Simulation summary

ZrCl₄ in P2/c, no. 13 by PET-MAD-S 1.6+D3(BJ) (machine-learned potential) -> atomic volume 27.4 Å3/atom [measured: volume 27.82 Å³/atom (diffraction)]
Ti2InN in P63/mmc, -2.25% uniaxial strain along [11-20] by SevenNet-0 (machine-learned potential) -> strain energy 2.916 meV/atom, axial stress under uniaxial loading (tensile positive) -2.871 GPa
CoPSe₃ in R3̄, no. 148 by r2SCAN+rVV10 -> average DOS within approximately ±0.2 eV of the Fermi level 0.362 states/eV per atom
In3PAs2 in I-4m2 by SevenNet-l3i5 (machine-learned potential) -> lowest ω_opt(Γ) (< 0 if imaginary) 54.08 cm^-1
HfTeO₄ in Cmmm, no. 65 by LDA -> hole conductivity effective mass (directional harmonic mean) 2.900 m_e
zincblende HgTe by SevenNet-0 (machine-learned potential) -> atomic volume 37.0 Å3/atom [measured: volume 33.85 Å³/atom (diffraction)]
Ti6AgAu in P4/mmm, P4/mmm order with 33% unlike pairs by r2SCAN -> theoretical band-gap energy 0.00 eV
Na₄MgAu in I422, no. 97, -1.5% biaxial strain in the (110) plane by PBEsol -> average DOS within approximately ±0.2 eV of the Fermi level 0.394 states/eV per atom, strain energy 2.145 meV/atom, average of the two in-plane principal stresses (tension taken as positive) -0.739 GPa